Relaxed structures from a DFT study of interstitial H in PbZrO3 (Pbam)

They can include metastable forms and reference structures, such as a clean host or a free molecule. Learned potentials proposed many of the starting structures, and made any amorphous part.

A periodic cell (HO96Pb32Zr32, atomic moments summing to 0.5 μB), relaxed in r2SCAN:
161
Lattice="0 11.8259 -8.2202 0 -11.8259 -8.2202 -11.8314 0 -8.2202" pbc="T T T"
O -8.868 -0.008 -22.444
O -11.829 -0.004 -22.227
O -10.241 4.096 -20.553
O -10.521 -1.836 -20.539
Pb -10.677 1.454 -20.524
O -5.916 -0.002 -18.857
O -8.876 -0.005 -18.65
Zr -10.411 -7.378 -18.488
Zr -10.296 -1.475 -18.489
Zr -7.454 1.464 -18.497
Zr -10.41 4.449 -18.503
O -9.078 -3.108 -18.254
O -6.12 -2.812 -18.251
O -5.713 2.808 -18.251
O -8.677 3.099 -18.273
O -11.635 -9.011 -18.24
O -11.635 2.811 -18.243
Pb -10.621 -10.327 -16.46
Pb -7.614 -7.423 -16.494
O -10.054 -7.031 -16.427
O -7.714 -4.769 -16.431
Pb -10.102 -4.369 -16.405
Pb -7.121 -1.522 -16.424
O -10.638 -1.154 -16.431
O -4.722 -1.16 -16.437
O -1.192 1.148 -16.431
O -7.11 1.155 -16.437
Pb -10.608 1.541 -16.434
Pb -4.71 1.518 -16.424
Pb -7.658 4.378 -16.438
O -10.038 4.766 -16.431
O -7.713 7.059 -16.429
Pb -10.108 7.428 -16.434
O -11.625 -9.01 -14.631
O -8.67 -8.749 -14.637
O -9.075 -3.105 -14.561
O -3.152 -3.105 -14.598
O -6.112 -2.82 -14.624
O -11.631 2.81 -14.624
O -5.719 2.816 -14.624
O -8.678 3.102 -14.597
O -2.758 3.099 -14.564
O -9.079 8.718 -14.596
Zr -7.427 -10.385 -14.371
Zr -10.275 -7.484 -14.401
Zr -4.481 -7.39 -14.375
Zr -7.329 -4.467 -14.382
Zr -10.307 -1.457 -14.379
Zr -4.378 -1.473 -14.379
Zr -7.452 1.469 -14.378
Zr -1.525 1.454 -14.379
Zr -10.409 4.446 -14.374
Zr -4.502 4.463 -14.382
Zr -7.35 7.386 -14.376
Zr -10.294 10.353 -14.371
O -5.899 -5.916 -14.255
O -5.93 5.915 -14.255
O -8.874 -0.002 -14.225
O -2.957 -0.003 -14.226
O -11.83 -5.914 -14.081
O -8.849 -5.934 -14.002
O -2.952 -5.916 -13.99
O -5.915 -0.002 -14.015
O -8.879 5.912 -13.99
O -2.981 5.929 -14.002
Pb -4.753 -10.343 -12.293
O -7.223 -9.983 -12.325
O -4.305 -7.75 -12.32
Pb -1.789 -7.376 -12.325
Pb -7.673 -7.344 -12.27
Pb -4.118 -4.444 -12.336
Pb -9.931 -4.319 -12.288
O -7.481 -4.105 -12.314
O -1.6 -4.084 -12.318
O -10.527 -1.818 -12.318
O -4.605 -1.832 -12.322
Pb -7.064 -1.468 -12.337
Pb -1.159 -1.48 -12.329
Pb -10.673 1.475 -12.328
Pb -4.768 1.463 -12.336
O -7.227 1.828 -12.321
O -1.306 1.813 -12.318
O -10.231 4.08 -12.319
O -4.351 4.1 -12.314
Pb -1.902 4.316 -12.281
Pb -7.714 4.439 -12.336
Pb -4.16 7.339 -12.273
Pb -10.043 7.371 -12.326
O -7.528 7.746 -12.32
O -4.609 9.979 -12.326
Pb -7.078 10.339 -12.294
O -2.963 -5.907 -10.652
O -8.869 5.903 -10.651
O -8.846 -5.929 -10.628
O -11.828 0.005 -10.624
O -5.916 -0.002 -10.643
O -0.004 -0.011 -10.623
O -2.987 5.925 -10.63
O -5.9 -5.916 -10.379
O -0.001 -5.916 -10.396
O -8.88 0.002 -10.41
O -2.954 -0.005 -10.41
O -5.933 5.911 -10.379
O -0.004 5.908 -10.363
Zr -1.536 -10.355 -10.269
Zr -4.473 -7.391 -10.267
Zr -1.422 -4.452 -10.268
Zr -10.301 -1.459 -10.26
Zr -4.381 -1.466 -10.267
Zr -7.451 1.461 -10.266
Zr -1.532 1.454 -10.259
Zr -7.359 7.387 -10.267
Zr -1.423 7.374 -10.283
Zr -4.378 10.357 -10.277
Zr -7.323 -4.454 -10.247
Zr -4.509 4.449 -10.247
O -9.076 -3.112 -10.079
O -2.756 3.108 -10.08
O -3.156 8.721 -10.053
O -2.756 -8.723 -10.033
O -3.156 -3.104 -10.039
O -6.096 -2.827 -9.999
O -0.197 -2.819 -10.019
O -5.737 2.824 -9.999
O -8.677 3.1 -10.038
O -0.197 9.009 -10.02
Pb -4.219 -4.407 -8.273
Pb -1.73 -7.459 -8.185
O -4.118 -7.06 -8.212
O -1.778 -4.798 -8.207
Pb -7.138 -1.529 -8.214
Pb -1.212 -1.503 -8.241
O -10.645 -1.155 -8.211
O -4.738 -1.134 -8.212
O -7.094 1.129 -8.212
O -1.186 1.151 -8.211
Pb -4.694 1.523 -8.214
Pb -1.722 4.394 -8.215
O -4.118 4.763 -8.209
O -1.795 7.054 -8.21
Pb -4.173 7.442 -8.217
Pb -1.222 10.282 -8.214
O -3.16 -3.08 -6.417
O -6.115 -2.817 -6.412
O -0.206 -2.82 -6.412
O -5.715 2.813 -6.413
O -2.751 3.105 -6.374
O -0.199 9.011 -6.404
Zr -1.556 -4.346 -6.181
Zr -4.404 -1.444 -6.151
Zr -1.537 1.469 -6.151
Zr -1.423 7.376 -6.153
O -2.961 0.003 -6.004
O 0.001 5.911 -6.029
O -5.915 -0.002 -5.782
O -0.003 0 -5.786
H -0.002 -5.919 -4.877
O -1.588 -4.101 -4.113
Pb -1.155 -1.457 -4.084
O -1.31 1.831 -4.099
O -2.957 0.003 -2.209

A periodic cell (HO48Pb16Zr16, charge +1), relaxed in r2SCAN with forces of up to 0.44 eV/Å left:
81
Lattice="-5.9157 0 8.2202 5.9157 0 8.2202 0 11.8259 0" pbc="T T T"
O -0.205 9.016 1.829
O 0.276 2.768 1.909
Zr 1.393 4.519 2.071
Zr -1.445 7.397 2.054
O -0.049 5.909 2.194
O -0.023 11.807 2.442
Pb 1.154 1.531 4.051
O -1.311 1.823 4.118
O 1.57 4.106 4.13
Pb -1.859 4.396 4.06
Pb 1.812 7.43 4.085
O -1.673 7.722 4.114
O 1.341 9.989 4.116
Pb -1.166 10.428 4.067
O 2.889 5.964 5.828
O -0.038 11.79 5.803
O -3.015 0.048 5.991
O -2.958 5.877 5.952
O 2.924 0.032 6.085
Zr -1.452 7.446 6.135
Zr -1.528 1.443 6.181
Zr 4.365 1.449 6.165
Zr 1.392 4.46 6.164
O -0.11 5.848 6.154
Zr -4.379 10.364 6.167
Zr 1.521 10.38 6.164
O -2.782 3.083 6.308
O 3.205 3.17 6.33
O 0.171 2.825 6.44
O -3.113 8.772 6.447
O 2.79 8.766 6.42
O -0.135 8.958 6.442
Pb -1.698 4.574 7.833
O -1.17 1.095 8.229
O 4.763 1.196 8.231
Pb 1.19 1.545 8.216
Pb -4.691 1.552 8.222
O -4.21 4.689 8.227
O 1.787 4.734 8.229
O 4.118 7.042 8.233
O -1.785 7.104 8.229
Pb 1.704 7.447 8.205
Pb -4.153 7.48 8.233
Pb -1.2 10.248 8.238
Pb 4.714 10.332 8.218
O -4.742 10.698 8.226
O 1.175 10.678 8.239
Pb 4.141 4.423 8.277
O 0.14 2.83 10.033
O -2.699 3.138 10.109
O 3.152 3.109 10.116
O -3.167 8.742 10.061
O 2.717 8.687 10.088
O -0.201 8.994 10.076
H -1.973 3.765 10.19
Zr -1.447 1.354 10.308
Zr 4.382 1.471 10.282
Zr 1.375 4.435 10.275
Zr -1.44 7.35 10.289
Zr -4.389 10.378 10.286
Zr 1.543 10.367 10.281
O -3.015 0.069 10.414
O 0.02 5.948 10.421
O 3.006 11.786 10.424
O -2.994 5.926 10.631
O 2.94 5.907 10.63
O 0.002 11.792 10.648
Pb 1.771 7.387 12.212
O -1.321 1.802 12.344
O 1.596 4.115 12.338
O -1.661 7.748 12.35
O 1.311 9.962 12.341
Pb -1.131 10.298 12.352
Pb 1.182 1.534 12.483
Pb -1.771 4.478 12.627
O -0.036 11.79 14.051
O -0.148 5.816 14.23
Zr 1.382 4.471 14.403
Zr -1.454 7.422 14.418
O 0.235 2.758 14.538
O -0.165 8.982 14.637

A periodic cell (HO96Pb32Zr32, charge +1), relaxed in r2SCAN:
161
Lattice="0 11.8259 -8.2202 0 -11.8259 -8.2202 -11.8314 0 -8.2202" pbc="T T T"
O -8.882 0.015 -22.458
O -10.515 -1.83 -20.55
Pb -10.669 1.478 -20.553
O -10.202 4.107 -20.55
O -5.913 0.008 -18.866
O -8.88 0.012 -18.643
Zr -10.403 -7.367 -18.501
Zr -10.299 -1.458 -18.49
Zr -7.447 1.468 -18.499
Zr -10.418 4.445 -18.486
O -9.062 -3.087 -18.255
O -11.621 2.801 -18.263
O -8.678 3.098 -18.251
O -6.098 -2.815 -18.245
O -5.731 2.834 -18.237
Pb -10.097 7.461 -16.456
Pb -10.598 -10.31 -16.439
Pb -7.668 -7.454 -16.439
O -10.053 -7.067 -16.45
O -7.667 -4.776 -16.446
Pb -10.096 -4.363 -16.422
Pb -7.136 -1.52 -16.43
O -10.646 -1.106 -16.437
O -4.732 -1.122 -16.44
O -7.101 1.145 -16.434
O -1.181 1.173 -16.433
Pb -10.598 1.514 -16.442
Pb -4.724 1.528 -16.43
Pb -7.667 4.371 -16.444
O -10.053 4.761 -16.431
O -7.669 7.052 -16.435
O -11.614 -9.029 -14.616
O -8.674 -8.724 -14.628
O -9.046 -3.08 -14.646
O -3.148 -3.087 -14.63
O -6.091 -2.817 -14.638
O -11.63 2.806 -14.578
O -5.721 2.841 -14.617
O -8.683 3.095 -14.624
O -2.738 3.152 -14.612
O -9.059 8.741 -14.625
Zr -7.447 -10.358 -14.382
Zr -10.418 -7.379 -14.394
Zr -4.497 -7.369 -14.385
Zr -7.332 -4.436 -14.396
Zr -4.374 -1.449 -14.38
Zr -7.475 1.455 -14.379
Zr -1.534 1.486 -14.373
Zr -4.48 4.446 -14.383
Zr -10.403 4.46 -14.38
Zr -7.349 7.39 -14.388
Zr -10.298 10.367 -14.39
Zr -10.336 -1.487 -14.349
O -5.899 -5.891 -14.246
O -8.908 0.005 -14.211
O -2.971 0.033 -14.232
O -5.864 5.966 -14.158
O -8.871 -5.91 -14.029
O -2.956 -5.909 -13.967
O -5.927 0.003 -14.008
O -0.013 -0.001 -14.009
O -8.861 5.911 -13.998
O -2.955 5.989 -13.901
Pb -4.747 -10.355 -12.333
O -7.246 -9.977 -12.33
O -4.31 -7.752 -12.331
Pb -7.716 -7.399 -12.332
Pb -1.822 -7.357 -12.331
Pb -9.944 -4.505 -12.321
Pb -4.143 -4.447 -12.33
O -7.546 -4.085 -12.33
O -1.625 -4.047 -12.33
O -10.563 -1.913 -12.331
O -4.591 -1.822 -12.33
Pb -7.076 -1.458 -12.328
Pb -1.155 -1.431 -12.33
Pb -10.675 1.527 -12.335
Pb -4.771 1.487 -12.332
O -7.252 1.835 -12.331
O -1.321 1.844 -12.33
O -10.178 4.062 -12.33
O -4.279 4.092 -12.33
Pb -7.699 4.439 -12.332
Pb -1.768 4.489 -12.337
Pb -4.351 7.269 -12.322
Pb -10.024 7.401 -12.329
O -7.534 7.775 -12.33
O -4.595 10.001 -12.33
Pb -7.073 10.384 -12.329
O -2.95 5.984 -10.761
O -2.954 -5.911 -10.695
O -5.925 0.005 -10.652
O -0.012 0 -10.651
O -8.858 5.909 -10.662
O -8.866 -5.914 -10.632
O -5.859 5.972 -10.505
O -5.896 -5.888 -10.416
O 0 -5.907 -10.448
O -8.902 -0.001 -10.448
O -2.969 0.03 -10.427
Zr -4.497 -7.369 -10.276
Zr -7.33 -4.436 -10.263
Zr -1.422 -4.436 -10.304
Zr -10.336 -1.485 -10.311
Zr -4.375 -1.448 -10.28
Zr -7.475 1.455 -10.282
Zr -1.534 1.486 -10.288
Zr -4.479 4.444 -10.278
O -0.039 5.879 -10.346
Zr -7.35 7.39 -10.271
Zr -4.383 10.351 -10.275
Zr -1.536 -10.316 -10.243
Zr -1.452 7.373 -10.159
O -11.635 2.811 -10.079
O -2.78 -8.714 -10.033
O -9.056 -3.09 -10.025
O -3.151 -3.089 -10.03
O -6.095 -2.814 -10.023
O -0.186 -2.823 -10.01
O -5.726 2.844 -10.043
O -8.687 3.091 -10.035
O -2.745 3.146 -10.044
O -3.121 8.745 -10.008
O -0.153 8.941 -9.923
O -1.808 -4.83 -8.261
Pb -4.224 -4.355 -8.259
Pb -1.72 -7.438 -8.233
O -4.118 -7.01 -8.211
Pb -7.135 -1.518 -8.227
Pb -1.203 -1.509 -8.225
O -10.646 -1.108 -8.224
O -4.735 -1.12 -8.22
O -7.101 1.145 -8.226
O -1.181 1.174 -8.227
Pb -4.723 1.527 -8.232
Pb -1.721 4.386 -8.208
O -4.118 4.818 -8.23
O -1.808 6.999 -8.18
Pb -4.225 7.47 -8.179
Pb -1.202 10.317 -8.214
O -0.146 -2.891 -6.521
O -3.112 -3.072 -6.442
O -6.093 -2.818 -6.417
O -5.727 2.831 -6.422
O -2.776 3.116 -6.407
O -0.183 9.001 -6.43
Zr -1.453 -4.453 -6.282
Zr -4.383 -1.476 -6.164
Zr -1.538 1.508 -6.197
O -0.05 -5.956 -6.095
Zr -1.422 7.391 -6.137
O -2.957 0.013 -5.975
O -0.003 5.917 -5.992
O -5.915 0.006 -5.795
O -0.046 -0.028 -5.798
O -1.266 -4.024 -4.111
H -0.479 -3.449 -4.113
Pb -1.386 -1.093 -4.107
O -1.362 1.738 -4.11
O -0.044 -0.026 -2.423
O -2.953 0.009 -2.246

A periodic cell (HO48Pb16Zr16, charge +1), relaxed in r2SCAN with forces of up to 0.15 eV/Å left:
81
Lattice="-5.9157 0 8.2202 5.9157 0 8.2202 0 11.8259 0" pbc="T T T"
O 0.19 2.792 1.765
O -0.214 9.05 1.851
Zr 1.407 4.405 2.046
Zr -1.416 7.379 2.05
H 0.767 0.768 2.185
O -0.004 5.902 2.191
O 0.094 0.08 2.309
O -1.343 1.811 4.103
O 1.616 4.093 4.111
Pb -1.792 4.485 4.08
Pb 1.799 7.306 4.112
O -1.629 7.773 4.107
O 1.304 9.996 4.101
Pb -1.141 10.234 4.24
Pb 1.224 1.584 4.477
O -2.931 5.897 5.777
O 2.976 5.892 5.79
O 0.01 0.012 5.869
O 2.918 0.024 5.995
O 0.022 5.946 5.983
Zr -1.573 1.446 6.144
O -2.943 11.784 6.057
Zr 4.372 1.458 6.168
Zr 1.425 4.489 6.184
Zr -1.433 7.363 6.176
Zr -4.392 10.336 6.177
Zr 1.54 10.339 6.161
O 0.216 2.798 6.333
O -0.252 9.059 6.319
O -2.82 3.051 6.438
O 3.107 3.069 6.35
O -3.171 8.695 6.36
O 2.754 8.716 6.402
Pb -4.71 1.547 8.029
O -1.193 1.181 8.217
O 4.707 1.15 8.209
Pb -1.76 4.336 8.234
Pb 4.179 4.405 8.168
O -4.12 4.79 8.213
O 1.779 4.783 8.219
O -1.776 7.045 8.213
O 4.128 7.053 8.222
Pb -4.172 7.376 8.192
Pb -1.197 10.308 8.24
Pb 4.712 10.322 8.225
O -4.735 10.616 8.224
O 1.185 10.627 8.216
Pb 1.162 1.515 8.264
Pb 1.75 7.47 8.252
O -2.765 3.101 10.05
O 3.146 3.135 10.032
O -3.128 8.682 10.032
O 0.191 2.816 10.074
O 2.763 8.721 10.054
O -0.194 9.006 10.072
Zr -1.584 1.433 10.275
Zr 4.332 1.541 10.276
Zr 1.415 4.456 10.276
Zr -1.413 7.359 10.278
Zr -4.334 10.247 10.271
Zr 1.557 10.37 10.277
O 2.992 0.001 10.365
O 0.007 5.911 10.428
O -2.977 11.788 10.375
O 0.009 0.009 10.586
O -2.957 5.894 10.65
O 2.965 5.924 10.663
Pb 1.105 1.486 12.284
O -1.337 1.8 12.32
O 1.642 4.071 12.325
Pb -1.809 4.422 12.288
Pb 1.802 7.405 12.306
O -1.635 7.752 12.329
O 1.327 10.016 12.325
Pb -1.121 10.31 12.319
O 0.029 0.037 14.073
O 0.029 5.951 14.28
Zr 1.428 4.467 14.357
Zr -1.425 7.389 14.377
O 0.148 2.866 14.599
O -0.225 9.038 14.573

A periodic cell (HO96Pb32Zr32, charge -1), relaxed in r2SCAN:
161
Lattice="0 11.8259 -8.2202 0 -11.8259 -8.2202 -11.8314 0 -8.2202" pbc="T T T"
Zr -10.312 -1.446 -22.586
O -8.885 0.012 -22.432
O -10.313 4.152 -20.57
O -10.507 -1.823 -20.533
Pb -10.695 1.528 -20.466
O -5.955 -0.006 -18.844
O -8.912 0.061 -18.597
O -8.604 3.256 -18.596
Zr -10.429 -7.362 -18.481
Zr -10.296 -1.458 -18.485
Zr -10.425 4.454 -18.503
Zr -7.441 1.481 -18.381
O -11.604 2.766 -18.325
O -11.652 -9.01 -18.209
O -9.027 -3.026 -18.196
O -6.111 -2.831 -18.236
O -5.724 2.785 -18.111
Pb -10.622 -10.279 -16.431
Pb -7.674 -7.438 -16.43
O -10.042 -7.073 -16.43
O -7.686 -4.768 -16.43
Pb -10.065 -4.374 -16.431
Pb -7.104 -1.617 -16.432
O -4.657 -1.243 -16.425
O -10.668 -1.147 -16.43
H -6.373 0.652 -16.365
O -1.183 1.123 -16.429
Pb -10.569 1.507 -16.431
Pb -4.53 1.478 -16.426
O -8.127 1.931 -16.439
Pb -7.674 4.253 -16.44
O -10.067 4.558 -16.431
O -7.681 7.131 -16.429
Pb -10.05 7.481 -16.441
O -11.653 -9.009 -14.652
O -9.033 -3.033 -14.658
O -5.721 2.789 -14.731
O -9.062 8.78 -14.654
O -8.684 -8.705 -14.569
O -3.162 -3.111 -14.581
O -6.115 -2.826 -14.623
O -2.754 3.13 -14.579
Zr -7.428 1.475 -14.498
O -11.606 2.768 -14.53
Zr -7.47 -10.353 -14.358
Zr -10.431 -7.363 -14.379
Zr -4.505 -7.378 -14.361
Zr -7.36 -4.465 -14.358
Zr -10.293 -1.454 -14.377
Zr -4.382 -1.478 -14.358
Zr -1.533 1.474 -14.369
Zr -4.503 4.448 -14.389
Zr -10.421 4.452 -14.363
Zr -7.354 7.367 -14.376
O -5.912 -5.894 -14.266
O -8.891 0.045 -14.269
O -8.612 3.234 -14.266
O -2.984 0.016 -14.225
O -5.973 5.869 -14.22
O -8.963 -5.829 -14.057
O -2.99 -5.907 -13.975
O -5.943 -0.013 -13.97
O -0.034 -0.008 -13.987
O -3.018 5.943 -13.995
O -8.965 5.997 -14.027
Pb -10.691 1.542 -12.4
O -7.221 1.839 -12.351
Pb -7.71 4.321 -12.394
Pb -4.784 -10.374 -12.325
O -7.222 -9.979 -12.287
O -4.359 -7.755 -12.301
Pb -7.709 -7.494 -12.259
Pb -1.805 -7.406 -12.289
Pb -10.044 -4.467 -12.323
Pb -4.13 -4.462 -12.343
O -7.586 -4.065 -12.317
O -1.644 -4.086 -12.315
O -10.506 -1.821 -12.326
O -4.609 -1.844 -12.31
Pb -7.097 -1.439 -12.333
Pb -1.163 -1.449 -12.311
Pb -4.784 1.448 -12.313
O -1.331 1.849 -12.327
O -10.312 4.147 -12.289
O -4.355 4.077 -12.335
Pb -1.807 4.426 -12.337
Pb -10.049 7.353 -12.335
Pb -4.131 7.364 -12.303
O -7.588 7.77 -12.323
O -4.619 9.997 -12.321
Pb -7.093 10.371 -12.31
O -2.997 5.927 -10.662
O -3.024 -5.883 -10.638
O -8.979 -5.814 -10.6
O -5.94 -0.001 -10.641
O -0.046 -0.017 -10.634
O -8.97 6.003 -10.584
O -2.992 0.017 -10.455
O -5.988 -5.972 -10.414
O -0.089 -5.957 -10.364
O -8.887 0.017 -10.423
O -5.918 5.928 -10.377
O -0.068 5.873 -10.394
Zr -1.531 -10.355 -10.269
Zr -7.354 -4.457 -10.266
Zr -1.448 -4.438 -10.266
Zr -4.398 -1.466 -10.265
Zr -10.311 -1.442 -10.276
Zr -7.469 1.476 -10.285
Zr -1.561 1.472 -10.256
Zr -4.508 4.449 -10.278
Zr -7.364 7.36 -10.284
Zr -1.437 7.38 -10.27
Zr -4.384 10.351 -10.273
Zr -4.506 -7.38 -10.247
O -2.751 -8.693 -10.065
O -8.684 3.122 -10.07
O -2.757 3.136 -10.07
O -3.156 8.725 -10.05
O -3.143 -3.066 -9.991
O -9.052 -3.033 -9.978
O -6.109 -2.829 -10.018
O -0.186 -2.834 -10.011
O -5.728 2.81 -10.03
O -0.18 8.983 -10.005
Pb -1.72 -7.407 -8.211
O -4.123 -7.027 -8.208
O -1.814 -4.781 -8.208
Pb -4.183 -4.377 -8.211
Pb -7.162 -1.564 -8.213
Pb -1.209 -1.533 -8.211
O -10.674 -1.117 -8.209
O -4.749 -1.123 -8.207
O -7.129 1.183 -8.208
O -1.325 1.199 -8.209
Pb -4.738 1.527 -8.21
Pb -1.764 4.402 -8.212
O -4.134 4.753 -8.209
O -1.813 7.039 -8.209
Pb -4.199 7.45 -8.21
Pb -1.211 10.297 -8.211
O -3.15 -3.069 -6.418
O -6.117 -2.82 -6.389
O -0.188 -2.829 -6.405
O -5.728 2.811 -6.385
O -0.191 8.992 -6.406
O -2.761 3.13 -6.347
Zr -1.445 -4.436 -6.151
Zr -4.399 -1.463 -6.152
Zr -1.561 1.472 -6.164
O -0.08 -5.947 -6.053
Zr -1.435 7.375 -6.15
O -2.989 0.015 -5.956
O -0.051 5.882 -6.022
O -5.937 0.006 -5.772
O -0.04 -0.015 -5.788
O -1.642 -4.084 -4.103
Pb -1.159 -1.447 -4.117
O -1.328 1.848 -4.091
O -0.04 -0.015 -2.425
O -2.991 0.023 -2.194

A periodic cell (HO48Pb16Zr16, charge -1), relaxed in r2SCAN with forces of up to 0.20 eV/Å left:
81
Lattice="-5.9157 0 8.2202 5.9157 0 8.2202 0 11.8259 0" pbc="T T T"
O 0.155 2.842 1.737
O -0.052 8.905 1.927
Zr -1.499 1.441 2.099
Zr 1.446 4.44 2.088
Zr -1.378 7.383 2.088
O -0.036 5.835 2.234
O -0.028 11.757 2.406
O -1.359 1.812 4.133
O 1.675 4.041 4.123
Pb -1.795 4.445 4.099
O -1.61 7.722 4.146
Pb 1.227 1.492 4.245
O 1.492 10.077 4.157
Pb -1.102 10.372 4.178
Pb 1.802 7.413 4.268
O 2.999 5.889 5.734
O -2.928 5.916 5.83
O -0.055 11.745 5.824
O 0.086 5.947 6.027
O -2.953 11.825 6.042
O 2.483 0.603 6.127
Zr -1.523 1.451 6.184
Zr 4.37 1.464 6.188
Zr 1.478 4.441 6.2
Zr -1.376 7.381 6.192
Zr -4.364 10.359 6.185
Zr 1.702 10.419 6.193
H 3.718 10.584 6.162
O 0.257 2.781 6.33
O 3.266 3.215 6.419
O 2.643 8.518 6.395
O -0.111 9.002 6.401
O -2.774 3.066 6.468
O -3.075 8.772 6.464
O 4.687 1.057 8.226
O -1.131 1.183 8.227
Pb -4.699 1.536 8.228
Pb 1.288 1.475 8.204
O -4.117 4.787 8.243
O 1.775 4.751 8.249
O -1.726 7.041 8.24
Pb -1.143 10.272 8.196
Pb 4.707 10.307 8.246
O -4.741 10.64 8.231
O 1.3 10.707 8.222
Pb -1.757 4.36 8.26
Pb 4.247 4.369 8.298
O 4.177 7.057 8.25
Pb 1.718 7.446 8.292
Pb -4.108 7.469 8.265
O -2.789 3.055 9.998
O -3.053 8.78 9.992
O -0.099 8.958 9.979
O 3.169 3.092 10.083
O 2.83 8.743 10.071
O 0.146 2.867 10.178
Zr -1.515 1.446 10.282
Zr 1.429 4.426 10.304
Zr -1.409 7.374 10.313
Zr -4.347 10.363 10.292
Zr 1.554 10.351 10.318
O -2.941 0.002 10.361
O 2.955 0.014 10.467
O 0.044 5.934 10.48
O 0.055 0.022 10.625
O -2.93 5.902 10.636
O 2.973 5.911 10.701
Pb 1.162 1.425 12.297
Pb 1.841 7.333 12.346
O -1.392 1.767 12.361
O 1.667 4.078 12.372
Pb -1.768 4.435 12.385
O -1.614 7.788 12.355
O 1.376 9.992 12.355
Pb -1.176 10.286 12.44
O 0.033 0.038 14.045
O 0.001 5.886 14.242
Zr 1.444 4.435 14.413
Zr -1.414 7.355 14.433
O -0.169 8.986 14.582
O 0.156 2.853 14.696

A periodic cell (HO48Pb16Zr16, charge -1), relaxed in r2SCAN:
81
Lattice="-5.9157 0 8.2202 5.9157 0 8.2202 0 11.8259 0" pbc="T T T"
O 0.154 2.873 1.829
O -0.176 8.998 1.794
Zr 1.437 4.461 2.029
Zr -1.426 7.378 2.048
O 0.038 5.954 2.22
O 0.019 11.822 2.417
Pb 1.223 1.525 4.09
O -1.373 1.828 4.11
O 1.639 4.021 4.102
Pb -1.822 4.477 4.139
Pb 1.764 7.369 4.091
O -1.658 7.749 4.092
O 1.392 10.065 4.102
Pb -1.136 10.397 4.125
O -2.962 5.915 5.768
O 2.929 5.934 5.807
O -0.071 11.773 5.865
O -2.972 0.008 6.023
O -0.028 5.883 5.963
O 2.933 0.017 6.072
Zr -1.544 1.472 6.147
Zr -4.405 10.38 6.142
Zr 4.361 1.462 6.171
Zr 1.426 4.442 6.152
Zr -1.41 7.4 6.156
Zr 1.521 10.371 6.181
O -0.117 8.94 6.309
O -2.809 3.091 6.39
O -3.145 8.737 6.378
O 0.125 2.858 6.481
O 3.085 3.06 6.47
O 2.809 8.779 6.467
O -1.277 1.133 8.245
O 4.745 1.155 8.23
Pb -4.72 1.513 8.199
Pb -1.682 4.399 8.154
Pb 4.137 4.352 8.214
O -4.15 4.786 8.211
O 1.738 4.79 8.22
O 4.127 7.045 8.221
O -1.764 7.063 8.212
Pb -4.224 7.443 8.152
Pb 1.762 7.469 8.196
Pb 4.705 10.288 8.222
O -4.699 10.746 8.231
O 1.157 10.65 8.24
Pb 1.162 1.557 8.28
Pb -1.277 10.372 8.259
O 3.086 3.048 9.99
O -3.248 8.614 10.028
O 2.762 8.735 10.019
O 0.143 2.825 10.065
O -2.591 3.353 10.051
O -0.253 9.057 10.127
Zr -1.678 1.438 10.275
Zr 4.388 1.474 10.287
Zr 1.396 4.449 10.273
Zr -1.464 7.393 10.263
Zr -4.357 10.342 10.267
Zr 1.537 10.376 10.28
O -2.517 11.279 10.309
H -3.673 1.367 10.434
O -0.062 5.89 10.432
O 2.985 11.812 10.428
O 0.067 0.079 10.648
O 2.957 5.899 10.634
O -2.986 5.952 10.746
Pb -1.77 4.436 12.196
Pb -1.216 10.346 12.195
Pb 1.125 1.455 12.279
O -1.461 1.77 12.311
O 1.618 4.1 12.32
Pb 1.812 7.399 12.35
O -1.649 7.787 12.338
O 1.371 10.009 12.33
O 0.024 0.053 14.049
O 0.027 5.969 14.24
Zr 1.394 4.444 14.375
Zr -1.434 7.39 14.37
O 0.097 2.891 14.587
O -0.145 8.98 14.712

A periodic cell (HO48Pb16Zr16, charge -3), relaxed in r2SCAN:
81
Lattice="-5.9157 0 8.2202 5.9157 0 8.2202 0 11.8259 0" pbc="T T T"
O -0.058 8.905 1.734
O 0.168 2.834 1.78
Zr -1.435 7.395 2.043
Zr 1.431 4.443 2.06
O 0.001 5.887 2.095
O 0.003 0.002 2.469
O -1.344 1.854 4.143
O 1.603 4.088 4.102
Pb -1.84 4.529 4.104
Pb 1.637 7.49 4.055
O -1.328 7.576 4.089
O 1.385 10.038 4.125
Pb 1.215 1.388 4.218
Pb -1.071 10.341 4.306
O 3.054 5.828 5.723
H 3.759 9.929 5.848
O 0.025 11.814 5.835
O -2.888 5.86 5.877
O 2.752 0.299 5.989
O -3.13 8.674 5.986
O -2.948 11.818 6.027
Zr 4.362 1.518 6.15
Zr 1.463 4.464 6.139
Zr -1.419 7.397 6.148
Zr -1.54 1.484 6.167
O 0.07 5.96 6.167
Zr 4.378 7.518 6.216
Zr 1.762 10.29 6.196
O 2.368 8.279 6.327
O -0.218 9.092 6.313
Zr -4.421 10.388 6.266
O 0.218 2.823 6.401
O -2.791 3.066 6.442
O 3.155 3.152 6.42
O -1.181 1.194 8.21
O 4.603 1.252 8.232
Pb -4.79 1.53 8.214
Pb 1.221 1.499 8.209
Pb -1.807 4.366 8.178
Pb 4.186 4.429 8.248
O -4.141 4.74 8.222
O 1.789 4.819 8.238
O 4.011 7.02 8.241
O -1.712 7.318 8.233
Pb -4.221 7.64 8.193
O -3.712 9.984 8.215
Pb -1.19 10.297 8.177
Pb 4.829 10.466 8.203
O 1.331 10.603 8.217
Pb 1.595 7.321 8.304
O 0.167 2.873 10.033
O -2.799 3.061 9.96
O 3.118 3.093 10.1
O -0.151 9.022 10.085
Zr -4.41 10.386 10.157
Zr -1.534 1.495 10.26
Zr 4.382 1.488 10.334
Zr 1.418 4.462 10.312
Zr -1.45 7.409 10.302
O 2.768 8.694 10.348
Zr 1.578 10.377 10.284
O -2.97 0.031 10.382
O 0.008 5.934 10.421
O -3.143 8.668 10.427
O 2.951 0.044 10.511
O 0.104 0.103 10.526
O -2.882 5.863 10.654
O 3.003 5.872 10.652
Pb -1.292 10.312 12.142
Pb 1.139 1.428 12.313
O -1.321 1.82 12.311
O 1.623 4.104 12.365
Pb -1.736 4.587 12.376
Pb 1.697 7.62 12.368
O -1.416 7.787 12.401
O 1.218 10.052 12.376
O -0.028 0.027 14.091
O -0.073 5.934 14.328
Zr 1.372 4.53 14.409
O 0.168 2.866 14.645
O 0.024 8.839 14.85
